Relaxed structures from a DFT study of Re on As's site in As2Se3 (C2/m)

They can include metastable forms and reference structures, such as a clean host or a free molecule. Learned potentials proposed many of the starting structures, and made any amorphous part.

A periodic cell (As19ReSe30, charge +1, net moment 3 μB), relaxed in HSE06 with forces of up to 0.12 eV/Å left:
50
Lattice="-0.8078 0 9.4708 6.8407 -9.333 0.0162 6.8407 9.333 0.0162" pbc="T T T"
Se 5.029 -1.787 0.184
Se 5.03 1.788 0.181
Se 5.005 -5.604 0.325
Se 5.008 5.603 0.321
Se 11.817 0 0.355
As 9.551 -3.696 1.306
As 2.778 -1.882 1.336
As 2.778 1.883 1.335
As 9.548 3.698 1.307
As 9.549 0.002 1.355
Se 7.148 -7.473 2.726
Se 7.049 -3.762 2.705
Se 7.019 -0.002 2.707
Se 7.045 3.759 2.704
Se 7.146 7.472 2.726
Se 10.218 -1.858 3.227
Se 10.215 1.856 3.224
Se 3.464 -3.739 3.274
Se 3.494 -0.003 3.257
Se 3.467 3.735 3.277
As 7.969 -1.88 4.037
As 7.966 1.878 4.035
As 8.054 -5.607 4.091
As 1.257 -0.001 4.075
As 8.051 5.604 4.089
As 4.772 -1.943 5.316
As 4.772 1.941 5.314
As 4.805 -5.634 5.416
As 4.802 5.634 5.412
As 11.654 0 5.46
Se 9.427 -3.719 6.339
Se 9.429 3.719 6.341
Se 2.608 -1.805 6.388
Se 9.433 0 6.369
Se 2.608 1.802 6.387
Se 5.786 -3.751 6.698
Se 5.58 -0.002 6.747
Se 5.784 3.75 6.695
Se 5.776 -7.485 6.785
Se 5.776 7.484 6.78
Re 3.392 -0.001 8.045
As 3.371 -3.803 8.19
As 10.174 -1.842 8.181
As 10.174 1.84 8.182
As 3.373 3.801 8.187
Se 7.926 -5.632 9.224
Se 7.886 -1.894 9.208
Se 1.192 -0.001 9.222
Se 7.885 1.887 9.208
Se 7.924 5.629 9.222

A periodic cell (As19ReSe30, net moment 2 μB), relaxed in HSE06 with forces of up to 0.15 eV/Å left:
50
Lattice="-0.8078 0 9.4708 6.8407 -9.333 0.0162 6.8407 9.333 0.0162" pbc="T T T"
Se 4.975 -1.764 0.182
Se 5.026 1.764 0.156
Se 4.998 -5.573 0.329
Se 4.997 5.573 0.32
Se 11.813 -0.003 0.365
As 9.547 -3.735 1.299
As 2.748 -1.85 1.342
As 2.774 1.832 1.302
As 9.543 3.718 1.324
As 9.56 -0.001 1.357
Se 7.163 -7.476 2.747
Se 7.046 -3.767 2.722
Se 7.005 -0.014 2.722
Se 7.048 3.772 2.715
Se 7.128 7.488 2.788
Se 10.219 -1.863 3.214
Se 3.494 -0.011 3.232
Se 10.194 1.843 3.23
Se 3.478 -3.774 3.318
Se 3.462 3.753 3.282
As 7.976 -1.888 4.04
As 7.939 1.873 4.043
As 8.061 -5.611 4.112
As 1.267 0.007 4.104
As 8.064 5.6 4.113
As 4.888 1.975 5.236
As 4.8 -1.94 5.323
As 4.779 -5.615 5.403
As 4.798 5.644 5.395
As 11.636 0.005 5.465
Se 9.432 -3.709 6.338
Se 2.714 1.769 6.35
Se 9.419 3.697 6.346
Se 2.621 -1.789 6.368
Se 9.417 -0.001 6.391
Se 5.781 -3.748 6.705
Se 5.565 0.036 6.735
Se 5.807 3.777 6.673
Se 5.775 -7.485 6.767
Se 5.774 7.495 6.773
Re 3.389 0.01 7.998
As 3.355 -3.757 8.236
As 10.156 -1.853 8.187
As 10.163 1.865 8.179
As 3.379 3.756 8.184
Se 7.922 -5.654 9.196
Se 7.88 -1.899 9.202
Se 1.199 -0.03 9.226
Se 7.888 1.9 9.21
Se 7.899 5.623 9.232

A periodic cell (As19ReSe30, charge -1, net moment 1 μB), relaxed in HSE06 with forces of up to 0.16 eV/Å left:
50
Lattice="-0.8078 0 9.4708 6.8407 -9.333 0.0162 6.8407 9.333 0.0162" pbc="T T T"
Se 5.035 -1.882 0.11
Se 5.07 1.636 0.051
Se 4.997 -5.632 0.322
Se 11.774 -0.042 0.324
Se 4.982 5.579 0.3
As 2.877 1.701 1.186
As 9.567 -3.822 1.305
As 2.81 -1.885 1.264
As 9.477 -0.02 1.32
As 9.541 3.76 1.419
Se 7.157 -7.534 2.687
Se 7.043 -3.829 2.724
Se 7.018 -0.04 2.727
Se 7.075 3.773 2.695
Se 7.124 7.485 2.765
Se 3.497 -3.766 3.208
Se 10.202 -1.91 3.193
Se 3.536 -0.054 3.195
Se 3.495 3.725 3.165
Se 10.219 1.813 3.268
As 8.105 -5.685 4.021
As 7.982 -1.943 4.045
As 1.306 -0.01 4.032
As 7.966 1.846 4.026
As 8.111 5.626 4.059
As 4.721 5.726 5.337
As 11.571 0.04 5.429
As 5.116 2.086 5.369
As 4.801 -5.571 5.481
As 4.561 -1.546 5.937
Se 9.358 -3.779 6.325
Se 9.351 -0.019 6.331
Se 2.876 1.717 6.281
Se 9.394 3.68 6.323
Se 2.26 -1.94 6.495
Se 5.849 4.003 6.67
Se 5.681 7.521 6.736
Se 5.741 -7.511 6.775
Se 5.672 -3.802 6.903
Se 5.982 0.518 6.964
Re 3.623 -0.207 7.777
As 3.374 3.718 8.116
As 3.312 -3.882 8.191
As 10.077 -1.859 8.163
As 10.117 1.837 8.237
Se 1.377 -0.081 9.039
Se 7.963 -5.722 9.128
Se 7.818 -1.893 9.2
Se 7.842 1.878 9.264
Se 7.836 5.542 9.31

A periodic cell (As19ReSe30, charge -2), relaxed in HSE06 with forces of up to 0.14 eV/Å left:
50
Lattice="-0.8078 0 9.4708 6.8407 -9.333 0.0162 6.8407 9.333 0.0162" pbc="T T T"
Se 5.071 1.635 0.033
Se 5.051 -1.886 0.056
Se 4.946 5.619 0.341
Se 4.989 -5.675 0.359
Se 11.734 -0.056 0.353
As 2.823 -1.915 1.175
As 2.883 1.675 1.156
As 9.556 -3.822 1.317
As 9.443 -0.014 1.342
As 9.565 3.77 1.421
Se 7.175 -7.535 2.717
Se 7.089 3.784 2.716
Se 7.038 -3.844 2.785
Se 7.011 -0.034 2.778
Se 7.141 7.482 2.788
Se 3.502 3.733 3.142
Se 3.515 -3.774 3.183
Se 10.168 -1.916 3.19
Se 3.555 -0.047 3.215
Se 10.201 1.807 3.261
As 8.122 -5.703 4.048
As 1.333 -0.017 4.049
As 7.969 -1.944 4.095
As 7.956 1.867 4.056
As 8.134 5.641 4.068
As 5.128 2.139 5.339
As 4.703 5.746 5.336
As 11.547 0.021 5.437
As 4.822 -5.611 5.478
As 4.562 -1.434 5.918
Se 9.339 -3.788 6.322
Se 9.331 -0.025 6.326
Se 2.887 1.757 6.3
Se 9.395 3.661 6.308
Se 2.281 -2.007 6.493
Se 5.863 4.038 6.646
Se 5.731 -7.548 6.78
Se 5.66 7.514 6.754
Se 5.68 -3.883 6.894
Se 5.984 0.584 6.953
Re 3.647 -0.18 7.722
As 3.346 -3.863 8.107
As 3.364 3.684 8.094
As 10.046 -1.865 8.205
As 10.108 1.86 8.273
Se 1.385 -0.093 8.986
Se 7.974 -5.745 9.109
Se 7.79 -1.89 9.21
Se 7.842 1.893 9.275
Se 7.851 5.551 9.285

A periodic cell (As19ReSe30, charge +4), relaxed in DD-RSH-CAM:
50
Lattice="-0.8078 0 9.4708 6.8407 -9.333 0.0162 6.8407 9.333 0.0162" pbc="T T T"
Se 5.063 -1.748 0.136
Se 5.058 1.762 0.127
Se 4.978 -5.638 0.292
Se 11.806 -0.004 0.329
Se 4.985 5.636 0.277
As 9.513 -3.608 1.288
As 9.486 -0.003 1.329
As 9.508 3.602 1.289
As 2.764 -2.075 1.368
As 2.761 2.079 1.361
Se 6.952 -0.004 2.624
Se 7.342 -7.488 2.682
Se 7.002 -3.766 2.676
Se 6.99 3.762 2.669
Se 7.34 7.482 2.675
Se 3.41 -3.715 3.19
Se 10.15 -1.878 3.204
Se 10.144 1.882 3.196
Se 3.416 3.703 3.19
Se 3.602 -0.007 3.377
As 7.883 -1.875 4.004
As 7.874 1.871 3.996
As 8.005 -5.551 4.119
As 7.993 5.546 4.11
As 1.394 -0.001 4.19
As 4.783 -1.868 5.345
As 4.782 1.86 5.342
As 11.713 0.005 5.445
As 4.884 -5.614 5.463
As 4.881 5.619 5.451
Se 9.438 -3.777 6.315
Se 9.461 0.008 6.281
Se 9.439 3.786 6.337
Se 2.627 1.767 6.448
Se 2.63 -1.774 6.461
Se 5.808 -7.487 6.82
Se 5.769 -3.772 6.797
Se 5.595 -0.003 6.8
Se 5.758 3.772 6.794
Se 5.805 7.49 6.814
As 3.332 -3.858 8.121
As 3.341 3.857 8.107
As 10.184 -1.789 8.164
Re 3.393 -0.003 8.22
As 10.183 1.785 8.169
Se 7.853 -5.64 9.248
Se 7.853 -1.864 9.166
Se 7.853 1.849 9.164
Se 7.855 5.649 9.241
Se 1.328 -0.001 9.266

A periodic cell (As19ReSe30, charge +3, net moment 1 μB), relaxed in DD-RSH-CAM with forces of up to 0.15 eV/Å left:
50
Lattice="-0.8078 0 9.4708 6.8407 -9.333 0.0162 6.8407 9.333 0.0162" pbc="T T T"
Se 5.05 -1.778 0.148
Se 5.05 1.787 0.143
Se 4.974 -5.63 0.309
Se 11.775 -0.001 0.326
Se 4.985 5.631 0.295
As 9.515 -3.647 1.29
As 9.478 -0.001 1.311
As 9.504 3.64 1.283
As 2.797 -1.996 1.403
As 2.804 1.99 1.411
Se 7.275 -7.481 2.708
Se 7.014 -3.762 2.69
Se 6.965 -0.002 2.692
Se 7 3.758 2.688
Se 7.281 7.474 2.701
Se 10.171 1.862 3.147
Se 3.435 -3.741 3.209
Se 10.175 -1.851 3.159
Se 3.45 3.739 3.225
Se 3.566 -0.007 3.319
As 7.922 -1.878 4.025
As 7.916 1.876 4.017
As 8.03 -5.562 4.113
As 8.018 5.554 4.108
As 1.345 0 4.164
As 4.868 -5.62 5.442
As 4.814 -1.895 5.37
As 11.694 0.002 5.446
As 4.808 1.892 5.363
As 4.86 5.623 5.43
Se 9.44 -3.741 6.277
Se 9.438 0.007 6.291
Se 9.443 3.748 6.283
Se 2.625 -1.788 6.422
Se 2.621 1.782 6.416
Se 5.801 -7.494 6.804
Se 5.779 -3.755 6.781
Se 5.606 -0.002 6.816
Se 5.775 3.755 6.766
Se 5.796 7.496 6.798
As 10.15 -1.827 8.148
Re 3.368 -0.003 8.132
As 10.149 1.818 8.15
As 3.347 -3.812 8.184
As 3.351 3.809 8.181
Se 7.838 1.9 9.143
Se 7.84 -1.917 9.152
Se 7.888 -5.702 9.271
Se 1.29 0.002 9.273
Se 7.88 5.706 9.254

A periodic cell (As19ReSe30, charge +2, net moment 2 μB), relaxed in DD-RSH-CAM with forces of up to 0.15 eV/Å left:
50
Lattice="-0.8078 0 9.4708 6.8407 -9.333 0.0162 6.8407 9.333 0.0162" pbc="T T T"
Se 5.046 1.787 0.133
Se 5.048 -1.775 0.155
Se 5.007 -5.607 0.322
Se 11.801 -0.004 0.344
Se 5.02 5.604 0.3
As 9.553 -3.679 1.321
As 9.519 0.003 1.336
As 9.539 3.686 1.317
As 2.799 -1.901 1.36
As 2.803 1.912 1.351
Se 7.198 -7.486 2.714
Se 7.041 -3.77 2.688
Se 6.982 -0.003 2.708
Se 7.032 3.763 2.689
Se 7.181 7.482 2.721
Se 10.2 -1.848 3.214
Se 10.197 1.849 3.193
Se 3.455 -3.758 3.264
Se 3.524 -0.005 3.324
Se 3.462 3.736 3.256
As 7.944 -1.887 4.035
As 7.944 1.882 4.028
As 8.04 -5.602 4.097
As 1.28 -0.006 4.112
As 8.036 5.596 4.096
As 4.782 -1.933 5.313
As 4.795 1.922 5.311
As 4.81 -5.62 5.41
As 11.655 0 5.443
As 4.824 5.617 5.397
Se 9.43 -3.736 6.317
Se 9.419 0.006 6.349
Se 9.42 3.738 6.34
Se 2.625 -1.793 6.426
Se 2.636 1.794 6.417
Se 5.77 -3.759 6.725
Se 5.779 3.753 6.718
Se 5.771 -7.481 6.777
Se 5.579 -0.007 6.77
Se 5.775 7.485 6.767
Re 3.387 0.006 8.078
As 3.362 -3.811 8.193
As 10.166 -1.828 8.169
As 10.166 1.831 8.171
As 3.362 3.821 8.172
Se 7.865 -1.921 9.189
Se 1.236 0.003 9.242
Se 7.865 1.899 9.19
Se 7.924 -5.668 9.261
Se 7.913 5.677 9.253

A periodic cell (As19ReSe30, charge +1, net moment 3 μB), relaxed in DD-RSH-CAM with forces of up to 0.10 eV/Å left:
50
Lattice="-0.8078 0 9.4708 6.8407 -9.333 0.0162 6.8407 9.333 0.0162" pbc="T T T"
Se 5.037 -1.788 0.185
Se 5.037 1.788 0.182
Se 5.012 -5.605 0.322
Se 5.015 5.604 0.318
Se 11.823 0 0.353
As 9.548 -3.698 1.308
As 2.774 -1.881 1.339
As 2.775 1.882 1.338
As 9.545 3.7 1.308
As 9.545 0.002 1.355
Se 7.153 -7.473 2.728
Se 7.051 -3.763 2.701
Se 7.023 -0.002 2.705
Se 7.047 3.761 2.7
Se 7.151 7.472 2.728
Se 10.224 -1.86 3.234
Se 10.22 1.858 3.231
Se 3.473 -3.742 3.279
Se 3.502 -0.003 3.264
Se 3.477 3.737 3.282
As 7.969 -1.882 4.046
As 7.965 1.879 4.045
As 8.056 -5.606 4.103
As 1.26 -0.001 4.089
As 8.053 5.603 4.101
As 4.767 -1.942 5.305
As 4.767 1.94 5.304
As 4.802 -5.633 5.406
As 11.652 0 5.449
As 4.799 5.633 5.401
Se 9.418 -3.719 6.335
Se 9.42 3.719 6.337
Se 2.597 -1.808 6.383
Se 9.428 0 6.362
Se 2.597 1.805 6.382
Se 5.781 -3.749 6.7
Se 5.587 -0.002 6.741
Se 5.779 3.749 6.697
Se 5.772 -7.484 6.786
Se 5.772 7.483 6.782
Re 3.394 -0.001 8.042
As 3.375 -3.799 8.186
As 10.18 -1.842 8.179
As 10.179 1.841 8.18
As 3.377 3.797 8.183
Se 7.919 -5.633 9.225
Se 7.88 -1.891 9.21
Se 1.188 -0.001 9.225
Se 7.878 1.885 9.211
Se 7.917 5.63 9.223

A periodic cell (As19ReSe30, net moment 2 μB), relaxed in DD-RSH-CAM with forces of up to 0.10 eV/Å left:
50
Lattice="-0.8078 0 9.4708 6.8407 -9.333 0.0162 6.8407 9.333 0.0162" pbc="T T T"
Se 5.009 -1.776 0.187
Se 5.032 1.775 0.173
Se 4.998 -5.582 0.331
Se 5.001 5.58 0.324
Se 11.809 0 0.364
As 9.54 -3.728 1.311
As 2.762 -1.842 1.343
As 2.775 1.831 1.324
As 9.535 3.724 1.323
As 9.541 0.002 1.357
Se 7.046 -3.778 2.709
Se 7.002 -0.008 2.701
Se 7.042 3.778 2.703
Se 7.16 -7.479 2.755
Se 7.144 7.485 2.768
Se 10.208 -1.857 3.233
Se 3.516 -0.006 3.242
Se 10.189 1.849 3.237
Se 3.485 -3.768 3.298
Se 3.479 3.755 3.285
As 7.948 -1.887 4.042
As 7.924 1.878 4.043
As 8.069 -5.609 4.12
As 1.283 0.002 4.109
As 8.069 5.602 4.113
As 4.837 -1.948 5.305
As 4.876 1.968 5.258
As 4.777 -5.624 5.391
As 4.783 5.634 5.386
As 11.619 0.002 5.454
Se 9.413 -3.709 6.336
Se 2.647 -1.782 6.349
Se 2.694 1.769 6.341
Se 9.408 3.705 6.34
Se 9.398 -0.001 6.388
Se 5.792 -3.763 6.706
Se 5.589 0.019 6.73
Se 5.801 3.772 6.693
Se 5.76 -7.484 6.768
Se 5.76 7.489 6.768
Re 3.404 0.002 8.007
As 3.365 -3.758 8.211
As 10.164 -1.856 8.187
As 10.166 1.861 8.184
As 3.376 3.755 8.188
Se 7.917 -5.651 9.214
Se 7.875 -1.902 9.211
Se 1.194 -0.017 9.23
Se 7.877 1.899 9.213
Se 7.905 5.64 9.226

A periodic cell (As19ReSe30, charge -1, net moment 1 μB), relaxed in DD-RSH-CAM with forces of up to 0.12 eV/Å left:
50
Lattice="-0.8078 0 9.4708 6.8407 -9.333 0.0162 6.8407 9.333 0.0162" pbc="T T T"
Se 5.039 -1.88 0.119
Se 5.078 1.64 0.052
Se 5.004 -5.634 0.32
Se 11.781 -0.042 0.318
Se 4.992 5.58 0.293
As 2.873 1.705 1.194
As 9.564 -3.818 1.301
As 2.802 -1.886 1.274
As 9.474 -0.021 1.321
As 9.535 3.755 1.421
Se 7.165 -7.537 2.686
Se 7.054 -3.832 2.719
Se 7.023 -0.041 2.725
Se 7.077 3.776 2.692
Se 7.127 7.488 2.769
Se 3.507 -3.764 3.211
Se 10.213 -1.909 3.201
Se 3.546 -0.058 3.204
Se 3.51 3.718 3.171
Se 10.224 1.816 3.27
As 8.111 -5.687 4.034
As 7.961 1.848 4.037
As 7.988 -1.946 4.06
As 1.31 -0.01 4.051
As 8.117 5.629 4.076
As 4.708 5.719 5.319
As 11.562 0.043 5.411
As 5.118 2.08 5.356
As 4.793 -5.559 5.463
As 4.561 -1.54 5.928
Se 9.342 -3.78 6.319
Se 9.339 -0.017 6.325
Se 2.872 1.713 6.281
Se 9.385 3.688 6.317
Se 2.244 -1.939 6.5
Se 5.844 3.997 6.672
Se 5.668 7.517 6.732
Se 5.733 -7.506 6.773
Se 5.67 -3.783 6.898
Se 5.987 0.499 6.957
Re 3.629 -0.205 7.782
As 3.381 3.713 8.113
As 3.313 -3.873 8.193
As 10.085 -1.863 8.157
As 10.124 1.838 8.227
Se 1.376 -0.081 9.038
Se 7.956 -5.723 9.132
Se 7.811 -1.901 9.204
Se 7.834 1.876 9.262
Se 7.83 5.543 9.309

A periodic cell (As19ReSe30, charge -2), relaxed in DD-RSH-CAM with forces of up to 0.14 eV/Å left:
50
Lattice="-0.8078 0 9.4708 6.8407 -9.333 0.0162 6.8407 9.333 0.0162" pbc="T T T"
Se 5.083 1.633 0.032
Se 5.047 -1.877 0.074
Se 4.99 -5.661 0.342
Se 11.738 -0.056 0.346
Se 4.956 5.616 0.322
As 2.821 -1.908 1.201
As 2.888 1.678 1.17
As 9.547 -3.817 1.306
As 9.447 -0.015 1.351
As 9.55 3.752 1.421
Se 7.183 -7.526 2.712
Se 7.093 3.787 2.703
Se 7.054 -3.84 2.776
Se 7.011 -0.034 2.772
Se 7.134 7.478 2.79
Se 3.517 -3.774 3.184
Se 10.178 -1.916 3.205
Se 3.552 -0.058 3.226
Se 3.522 3.726 3.16
Se 10.192 1.818 3.267
As 8.131 -5.708 4.056
As 7.969 -1.945 4.107
As 1.325 -0.022 4.069
As 7.928 1.873 4.061
As 8.139 5.653 4.086
As 5.133 2.124 5.33
As 4.686 5.731 5.311
As 11.54 0.027 5.42
As 4.82 -5.58 5.461
As 4.562 -1.451 5.926
Se 9.329 -3.793 6.323
Se 9.32 -0.014 6.328
Se 2.89 1.749 6.29
Se 9.395 3.677 6.313
Se 2.253 -1.989 6.489
Se 5.859 4.026 6.644
Se 5.646 7.506 6.741
Se 5.723 -7.534 6.77
Se 5.695 -3.86 6.891
Se 5.986 0.551 6.952
Re 3.645 -0.176 7.724
As 3.343 -3.857 8.129
As 3.378 3.678 8.092
As 10.06 -1.869 8.188
As 10.119 1.854 8.253
Se 1.389 -0.093 8.995
Se 7.978 -5.743 9.112
Se 7.792 -1.9 9.224
Se 7.84 1.881 9.269
Se 7.863 5.548 9.272
